rhombohedral Fe$_4$Ga$_3$Ge in R3 by DFT (r2SCAN) => density of states within about 0.2 eV of the Fermi level 0.525 states/eV per atom, spin polarisation near the Fermi level -50.35 %, largest spin moment on one atom 2.327 μB
Ta2Nb2SiC2 in R3m, R3m order with 29% unlike pairs by DFT (r2SCAN) => density 10.15 g/cm³, mean distance to the nearest neighbour 2.261 Å, lattice constant a 3.120 Å, lattice constant c 69.81 Å
trigonal Nb$_3$TiC$_2$Ge$_2$ in P3m1 by PET-MAD-S 1.6 (machine-learned potential) => lowest optical phonon at the zone centre (negative if imaginary) 100.4 cm⁻¹
monoclinic Ni$_4$AgPdSn$_8$ in C2/m, -3% biaxial strain in the (001) plane, other dimensions held by r2SCAN+rVV10 => density of states within about 0.4 eV of the Fermi level 0.294 states/eV per atom, energy relative to the unstrained cell 29.16 meV/atom, mean in-plane stress, positive in tension -8.779 GPa
orthorhombic Ba$_3$Sn$_5$ in Cmcm, +3% biaxial strain in the (001) plane by DFT (r2SCAN) => longest distance from Ba to its first shell of neighbours 4.050 Å, strain normal to the (001) plane -1.421 %
rhombohedral Cd$_2$Hg$_2$SeTe$_3$ in R$\bar{3}$m by DFT-PBEsol => formation energy -0.2 eV/atom
Magnéli phase Ti$_9$O$_{17}$, -1% biaxial strain in the (010) plane by PET-OMat-S (machine-learned potential) => volume 11 Å³/atom; vs measured: unstrained Ti9O17 (P-1): volume 10.45 Å³/atom (diffraction)
anti-CdCl2-type Cs2O in R-3m, +3% biaxial strain in the (0001) plane, other dimensions held by DFT (LDA) (remark: without LO-TO splitting) => highest zone-center phonon frequency 303 cm-1
triclinic C$_6$H$_{10}$N$_{22}$O$_4$ in P$\bar{1}$ by rVV10 => volume 10 Å³/atom; vs measured: volume 10.11 Å³/atom (173 K, diffraction)
Mg2Ge2P3As in Pm, -1% uniaxial strain along [001] by DFT-PBEsol => volume 23 Å³/atom
monoclinic SnZnO$_2$ in P2$_1$/m by DFT (LDA) (remark: without LO-TO splitting) => highest zone-center phonon frequency 598 cm-1
triclinic C$_5$H$_9$NO$_3$S in P1 by PBEsol+D3(BJ) => hole mass (harmonic mean over directions) 2.328 m_e
orthorhombic Ga$_4$AlN$_2$As$_3$ in Imm2 by r2SCAN+rVV10 => calculated band gap 0.6 eV
CaPtO3 in Cmcm by PET-OMAD-S (machine-learned potential) => volume 11 Å³/atom; vs measured: volume 11.40 Å³/atom (diffraction)
rhombohedral CsAlCl$_2$Br$_2$ in R3m by HSE06@PBE => calculated smallest direct gap 2.976 eV
tetragonal BaMg$_4$GeSi$_2$ in P4/mmm by SevenNet-0 (machine-learned potential) => bulk modulus 48 GPa